Computed values

Formula & Symmetry & Method & Result & lab value \\
\hline
chalcopyrite AgGaS₂ & - & HSE & orientation-averaged shear modulus G 22.6 GPa; orientation-averaged Young's modulus 60.7 GPa; orientation-averaged Poisson's ratio 0.344; elastic stiffness c11 87.2 GPa; elastic stiffness c12 54.6 GPa; elastic stiffness c13 55.3 GPa & shear modulus = 19 GPa, Young's modulus = 52 GPa, Poisson's ratio = 0.37, C11 = 86.5 GPa (chalcopyrite), C12 = 58.4 GPa (chalcopyrite, Brillouin scattering), C13 = 59.6 GPa (average of published measurements) \\
BaHgS₂ & Pmc2₁, #26 & HSE & lattice parameter a 4.236 angstrom; b-axis length 14.467 angstrom; c 7.397 angstrom & a = 4.217, b = 14.409, c = 7.335 Å (296 K, diffraction, on the paper's own axes) \\